monoclinic Mn2O4H (space group C2/m, #12) was studied in r²SCAN+U, where its energy of formation equals -1.7 eV/atom.
Within DD-r²SCANH with spin-orbit coupling, defect chalcopyrite Al2CdSe4 is found to have a calculated band gap of 3.6 eV. Experiment gives it a band gap of 3.07 eV (single crystal, 85 K, transmittance and reflectance).
Ca3Ga2N4 (space group C2/c) was studied in r²SCAN, where its net moment equals 0.0 μB/atom.
NaGaH4 (space group Cmcm) was studied in HSE, where its calculated least direct gap equals 3.19 eV.
Within r²SCAN, tetragonal FeLi4Sb2 (space group P-4m2, #115) is found to have a net moment of 0.0 μB/atom.
Within HSE, Na4BaP2 (space group R-3m) is found to have a calculated band gap of 1.6 eV.
Within PBE0, trigonal HfRaF6 (space group P3m1, #156) is found to have a calculated least direct gap of 9.91 eV, a density of 5.69 g/cm³ and an energy above competing phases of 30 meV/atom.
Pd3Ag2HgTe2 (space group Pmma) was studied in r²SCAN+rVV10, where its energy of formation equals -0.2 eV/atom.
tetragonal Bi2YLi (space group P4/nmm, #129) was studied in r²SCAN, where its shear modulus equals 26 GPa and its Young's modulus equals 66 GPa.
Within HSE06+D3, LuOBr (space group P4/nmm) is found to have a volume of 19 Å³/atom. Measurements on it find a volume of 19.73 Å³/atom (293 K, diffraction).
Within r²SCAN, monoclinic Ni3PbO6 (space group C2/m, #12) is found to have a density of 6.49 g/cm³, an energy above competing phases of 22 meV/atom and a cohesive energy of 4.44 eV/atom.
tetragonal ordered Ga0.25Al0.75N (space group I-42m, #121) was studied in r²SCAN, where its energy of formation equals -1.4 eV/atom.
Within r²SCAN, triclinic Fe4RaS7 (space group P1, #1) is found to have a largest atomic moment of 3.41 μB, a magnetisation of 0.00 T and a lead of parallel spins over the best other order of -476 meV per magnetic atom.
K2S2O7 (space group P1) was studied in r²SCAN, where its energy of formation equals -1.8 eV/atom. Measurements on K2S2O7 (C2/c) find a formation enthalpy of -475.4 kcal/mol.
hexagonal Os3Cr7W2C8 (space group P-6m2, #187) was studied in r²SCAN, where its calculated band gap equals 0.0 eV.
Within r²SCAN, monoclinic Zr4NiS8 (space group C2/m, #12) is found to have an energy of formation of -1.7 eV/atom.
Within GGA-PBEsol, rhombohedral Rh4La13Sb9Se4 (space group R3, #146) is found to have an energy of formation of -1.3 eV/atom.
Within r²SCAN, double perovskite ReBa2LiO6 is found to have a calculated band gap of 2.3 eV.
tetragonal AuTlCl4 (space group I4/mcm, #140) was studied in HSE, where its calculated least direct gap equals 1.73 eV.
Within r²SCAN+rVV10, orthorhombic ThKCl3F2 (space group Pnma, #62) is found to have a volume of 21 Å³/atom.
Within HSE, Li4Cu2Te3 (space group I4/mmm) is found to have a calculated least direct gap of 2.56 eV.
rhombohedral PbK9 (space group R-3, #148) was studied in r²SCAN, where its volume equals 69 Å³/atom.
Within r²SCAN, rhombohedral Lu3O4Cl (space group R-3m, #166) is found to have a density of 8.66 g/cm³, an energy above competing phases of 93 meV/atom and a cohesive energy of 6.80 eV/atom.
YMgNi4 (space group F-43m) was studied in r²SCAN, where its bulk modulus equals 134 GPa.
Within GGA-PBE, DyMg5 (space group P21/m) is found to have a volume of 24 Å³/atom.
orthorhombic Fe4Zr3Ge4 (space group Immm, #71) was studied in r²SCAN, where its net moment equals 0.0 μB/atom.
Within r²SCAN+rVV10, ZnIn2SnSb4 (space group I-42m) is found to have a bulk modulus of 48 GPa.
Within r²SCAN, Mg2HfSe4 (space group Imma) is found to have a volume of 25 Å³/atom.
Within r²SCAN+rVV10, orthorhombic ZrCu3CsS4 (space group C2221, #20) is found to have a net moment of 0.0 μB/atom.
RbKCu2F6 (space group P4/mcc) was studied in r²SCAN, where its largest atomic moment equals 0.72 μB, its magnetisation equals 0.00 T and its lead of parallel spins over the best other order equals -56 meV per magnetic atom.
Within r²SCAN, monoclinic Mn3Zn2Si5N10 (space group Cm, #8) is found to have a volume of 11 Å³/atom.
Within r²SCAN+rVV10, tetragonal CaSe·2H2O (space group P4mm, #99) is found to have an energy of formation of -1.3 eV/atom.